Q: What does r2SCAN give for MgAg6In2 (P42/mnm)?
A: The states at the Fermi level per eV per atom of its element (Ag 4d) is 0.044, the states at the Fermi level per eV per atom of its element (In 5s) is 0.086 and the states at the Fermi level per eV per atom of its element (In 5p) is 0.56.

Q: What does r2SCAN+rVV10 give for C2H8N8O6Sr (C2/c)?
A: The energy above hull is 337 meV/atom, the cohesive energy is 4.29 eV/atom and the density is 2.22 g/cm³.

Task: estimate the r2SCAN result for hexagonal MnScO3.
Answer: Curie Weiss temperature -461 K
In experiments on MnScO3 (P21/c), the Curie-Weiss temperature is -100 K (roughly, from the magnetic susceptibility).

Q: What does r2SCAN+rVV10 give for Ba7In2SbN2 (Cmmm)?
A: The states at Fermi level with spin-orbit coupling is 0.31 per eV per atom.

Task: estimate the r2SCAN result for SrAuSn (C2/m).
Answer: states at the Fermi level 0.39 per eV per atom

Task: estimate the r2SCAN+U result for BaMo(PO4)2 (P-1).
Answer: elastic constant (C44) 42.8 GPa, elastic constant (C55) 36.5 GPa, elastic constant (C66) 38.4 GPa, elastic constant (C14) 1.9 GPa, elastic constant (C15) 19.7 GPa and elastic constant (C16) -21.9 GPa

Task: estimate the r2SCAN result for Ta5GaP2 (I4/mcm).
Answer: states at the Fermi level 0.43 per eV per atom

Q: What does r2SCAN give for Sr2Pt3InGa4 (P-4m2)?
A: The bulk modulus is 92 GPa.